Simulation summary

crystal & symmetry & system & method & remark & computed band gap Eg [eV] & experiment \\
\hline
Gd2YbTlN & P4/mmm & - & r2SCAN meta-GGA & - & 0.0 & - \\
BeMn2S4 & Fd-3m & - & r2SCAN meta-GGA & - & 0.0 & - \\
KPbF3 & R3c & - & DD-RSH-CAM with spin-orbit coupling & - & 7.1 & - \\
MgMoO4 & Amm2 & - & HSE06 hybrid DFT & - & 5.9 & MgMoO4 (C2/m): optical gap = 4.97 eV (the energy at which the edge's Urbach tails converge, from 100 to 500 K, by optical absorption, on a single crystal) \\
KAlF4 & P4/mbm & - & r2SCAN meta-GGA & - & 8.2 & - \\
LuBiO2Cl2 & Amm2 & - & r2SCAN+rVV10 & - & 2.9 & - \\
Hg5W3S6 & P31m & - & HSE06 hybrid DFT & - & 0.0 & - \\
InBr & Cmcm & - & an optimally tuned hybrid with spin-orbit coupling & - & 1.6 & band gap = 2.13 eV (an indirect exciton gap, at 2 K, by wavelength-modulated absorption, on a single crystal) \\
UZrN2 & R-3m & - & r2SCAN meta-GGA & - & 0.0 & - \\
SrBe2Sb2 & P-3m1 & - & HSE06 hybrid DFT & - & 0.8 & - \\
TiO2 & Pbcn & start: r²SCAN & GW (G0W0@r2SCAN) & - & 3.8 & TiO2 (anatase, I41/amd): band gap = 3.2 eV \\
PbLa2S4 & I-42d & - & HSE06 with spin-orbit coupling & - & 2.5 & - \\
Re2CoRu & Pmm2 & - & r2SCAN meta-GGA & - & 0.0 & - \\
SrWO4 & P6222 & - & r2SCAN meta-GGA & - & 5.3 & - \\
TbMnMoO6 & C2/m & - & r2SCAN+U & 4f levels left out & 0.0 & - \\
ordered CaGe0.5Si0.5N2 & Cm & - & r2SCANh & - & 3.5 & - \\
CsTaBr6 & C2/c & - & HSEsol & - & 3.0 & - \\
La13Sm3Mg4Cu4 & R3m & - & r2SCAN meta-GGA & 4f levels left out & 0.0 & - \\
zinc-blende LiF & F-43m & - & r2SCAN+U & - & 8.7 & LiF (Fm-3m): band gap = 13.7 eV (single crystal, optical absorption) \\
Ca3BiO3I3 & P21/m & - & r2SCAN+rVV10 & - & 4.1 & - \\
ZnCo2S4 & Fd-3m & - & HSE06 hybrid DFT & - & 1.7 & - \\
ScOBr & Pmmn & - & HSE06 hybrid DFT & - & 4.8 & - \\
beta-RbSiH3 & - & - & HSE06 hybrid DFT & - & 2.7 & - \\
LiCuBeS2 & C2/m & - & r2SCANh & - & 2.7 & - \\
CaLaAs & I4/mmm & - & HSE06 hybrid DFT & - & 0.0 & - \\
Mg2SnS4 & Pnma & - & r2SCANh & - & 3.4 & band gap = 2.05 eV (orthorhombic, approximate) \\
LiClO4 & Pnma & - & r2SCAN meta-GGA & - & 7.0 & - \\
Cs2CdFe(CN)6 & Fm-3m & - & HSE06 hybrid DFT & - & 5.8 & - \\
cubic Rb3Bi & Fm-3m & - & HSE06 hybrid DFT & - & 0.6 & - \\
KCuF4 & C2/m & - & HSE06 hybrid DFT & - & 4.1 & - \\
CsNa2As & Fm-3m & - & HSE06 hybrid DFT & - & 1.2 & - \\
Na2Mg(SeO4)2·2H2O & P-1 & - & DD-r2SCANH with spin-orbit coupling & - & 8.5 & - \\